r²SCAN with HSE06 band edges predicts that Sm_{K} in K₂MgH₄ (I4/mmm) (in equilibrium with the phases into which the crystal would decompose) has a formation energy with Fermi level at valence band top (charge +2) of -4.83 eV, a formation energy with Fermi level at valence band top (charge +1) of -1.33 eV, a formation energy with Fermi level at valence band top (charge 0) of 2.57 eV, a formation energy with Fermi level at valence band top (charge -1) of 7.13 eV and a formation energy with Fermi level at valence band top (charge -2) of 12.32 eV.
r²SCAN+rVV10 predicts that the (010) surface of C8H8Cu2N8 (P21/c) (ending in Cu over N, from the bulk band edges) has an ionization energy of 5.59 eV.
r²SCAN with HSE06 band edges predicts that Pm_{Ag} in Ag₂SiSe₃ (P2₁/c) (site 4e at 0.27 0.54 0.76, in the growth that favours it most) (remark: further charges may be stable) has a formation energy with Fermi level at valence band top (charge +2) of 0.00 eV, a formation energy with Fermi level at valence band top (charge +1) of 1.50 eV and a formation energy with Fermi level at valence band top (charge 0) of 2.85 eV.
DFT (r2SCAN) gives the (001) surface of BaWO4 (P21/c) (ending in O over 2 O, from the bulk band edges) an electron affinity of 1.85 eV.
hybrid DFT (HSE06) gives the (101̄) facet of Sb₂Se₃ (antimony(III) selenide) (P2₁/m) (outermost layer Se, subsurface SbSe₂, from the bulk band edges) an ionization energy of 4.84 eV. As measured, Sb2Se3 (orthorhombic, Pbnm setting, Pnma) has an ionisation energy of 5.13 eV ((100) face, XPS valence band edge and secondary electron cut-off).
DFT (r2SCAN) gives neutral V_{Te} in Mg₃TeO₆ (magnesium orthotellurate) (R3̄) (site 3a at 0 0 0, Te-rich) a unrelaxed formation energy of 14.66 eV and a change of net moment of 2 μB.
hybrid DFT (HSE06) gives Al_{Sn} in Ca₆SnO₈ (Fm3̄m) a transition level above valence band (+1/0) of 1.05 eV, a transition level below conduction band (+1/0) of 3.86 eV, a transition level above valence band (0/-1) of 1.11 eV and a transition level below conduction band (0/-1) of 3.80 eV.
r²SCAN with HSE06 band edges predicts that N_{Al} in YAl₃N₄ (Cm) (site 2a at 0.75 0 0.41) (remark: further charges may be stable) has a unpaired electrons (charge +1) of 1, a unpaired electrons (charge 0) of 0.00, a unpaired electrons (charge -1) of 1, a unpaired electrons (charge -2) of 0.00 and a unpaired electrons (charge -3) of 1.
DFT (r2SCAN) predicts that the (100) facet of Y₄Fe₃B₆ (C2/m) (outermost layer Y, subsurface FeB₂) has a work function of 2.55 eV.
r²SCAN+rVV10 gives YAlC (Cmcm) a layer thickness between outermost nuclei of 4.00 Å, a layer spacing in the crystal of 5.70 Å and a shortest contact between layers of 2.99 Å.
r²SCAN+rVV10 with HSE06 band edges predicts that S_{Hg} in HgCdS₂ (Pmn2₁) (remark: further charges may be stable) has a zero phonon line (electron capture at charge +1) of 0.66 eV, a relaxation energy (electron capture at charge +1) of 0.49 eV, a mean phonon energy (electron capture at charge +1) of 18 meV and a classical barrier to nonradiative capture (electron capture at charge +1) of 0.02 eV.
r²SCAN+rVV10 gives the (0001) surface of 2H-NbS2 (P63/mmc) (ending in S over Nb, from the bulk band edges) an electron affinity of 6.16 eV.
DFT (r2SCAN) gives the (110) facet of wurtzite-stannite Cu₂CdSiS₄ (outermost layer CdS, subsurface CuS) a tensile surface stress averaged over directions of -0.3 N/m.
r²SCAN+rVV10 gives Ta₂NiS₄ (P3̄m1) a computed band gap of 0.00 eV.
r²SCAN with HSE06 band edges gives V_{Be} in wurtzite beryllium selenide (in the growth that favours it most) (remark: further charges may be stable) a formation energy with Fermi level at valence band top (charge +2) of 2.81 eV, a formation energy with Fermi level at valence band top (charge -1) of 2.64 eV and a formation energy with Fermi level at valence band top (charge -2) of 4.09 eV.
r²SCAN+rVV10 predicts that the (100) facet of NpCl₄ (neptunium(IV) chloride) (I4₁/amd) (outermost layer Cl, subsurface NpCl₂) has a computed gap at face of 1.01 eV.